At the MACE-MPA-0 (machine-learned potential) level, a neutral Sc-on-Ga antisite (site 2 of 3) in Sc4PdGa3 (space group Pmm2) (32-atom cell, from the pure elements) shows a formation energy E_f of 1.52 eV.

At the r2SCAN level, an arsenic-for-antimony substitution (As_{Sb}) (6-fold site) in Sb4Te3 (space group R-3m) (on 1 of 28 sublattice sites) shows an a-axis lattice constant of 4.309 angstrom, a c lattice constant of 43.34 angstrom, an average bond length at the dopant site (6 nearest neighbors) of 3.024 angstrom and a relative change in mean atomic volume of -0.498 %.

According to HSE06, HfPb5O8 (space group P-4b2) (distant dopant pair) has a shortest Hf···Hf pair distance d_min of 6.316 angstrom.

At the r2SCAN level, a hafnium-for-strontium substitution (Hf_{Sr}) in SrPdZnGa (space group R3m) (on 1 of 8 sublattice sites) shows a DOS near EF (about ±0.4 eV) of 0.431 states/eV per atom.

According to r2SCAN, a cadmium-for-vanadium substitution (Cd_{V}) in β-BaV2P4O14 (on 1 of 4 sublattice sites) has a M_tot per cell of 4.999 μB and a maximum local spin moment of 1.708 μB.

At the PBEsol level, N substituting for C (next to 2 Ti and 4 Zr) in ZrTi2C3 (space group I4/mmm) (1 in 15) shows a substitution energy E_sub of -2.55 eV.

According to GW (G0W0@r2SCAN), Cu2CdGeS3Te (space group Cm) has a calculated energy gap of 0.97 eV.

According to SCAN+rVV10, a neutral Co-on-Al antisite in Co3Ga2Al (space group P4/mmm) (24-atom cell) has a DOS near EF (about ±0.4 eV) of 0.480 states/eV per atom, a spin polarization near the Fermi level of 10.28 %, a M_tot per cell of 9.605 μB and a maximum local spin moment of 2.149 μB.

According to r2SCAN+rVV10, a (100)-oriented Sr2NiO3Cl surface (space group P4/nmm) (7.6 Å thin film) has an ionization potential (IP) of 4.95 eV.

According to PBEsol, a (110)-oriented YPdAuIn surface (space group F-43m) (9.6 Å thin film) has a calculated energy gap of 0.00 eV.

Experiment gives PuBi (Fm-3m) an ordered moment of 0.5 μB (for Pu). According to HSEsol, PuBi (space group Fm-3m) (remark: not the ground state) has a DOS near EF (about ±0.4 eV) of 1.404 states/eV per atom, a spin polarization near the Fermi level of 79.58 % and a maximum local spin moment of 5.113 μB.

According to LDA, a (100)-oriented InPd4Sb3 surface (space group Imm2) (8.1 Å thin film) has a DOS near EF (about ±0.2 eV) of 0.591 states/eV per atom.